Simulation summary

## MnO$_{3}$Cl (Cmc2$_{1}$), at a pressure of 4 GPa
HSE06+D3 results
calculated E$_{g}$^dir: 2.898 eV

## Hg$_{3}$Zn$_{3}$S$_{4}$Se$_{2}$ (P3m1), -0.75% uniaxial deformation along [11$\bar{2}$0]
HSE06 hybrid DFT results
mean transverse strain ε$_{trans}$: 0.235 %

## LuAgTeSe (P2/m)
DFT (PBEsol) results
orientationally averaged effective hole mass (harmonic average): 0.153 mₑ

## Cs$_{3}$MoO$_{3}$Cl$_{3}$ (R3)
AM05 results
remark: doubtful
orientationally averaged effective hole mass (harmonic average): 3.930 mₑ

## TiO$_{2}$ (P6$_{3}$/mmc)
r2SCAN meta-GGA results
atomic volume: 24.3 Å^3/atom
lab value: TiO2 (P42/mnm): volume 10.39 Å³/atom (diffraction)

## Cs$_{3}$TeO$_{4}$F (I4/mcm)
MVS results
CBM effective mass: 0.69 mₑ

## Cu2ZnGeSe4 (Pmn21)
DFT (PBEsol) results
ΔH$_{f}$: -0.33 eV/atom

## TmCsTe2 (R-3m)
DFT (PBEsol) results
ΔH$_{f}$: -1.25 eV/atom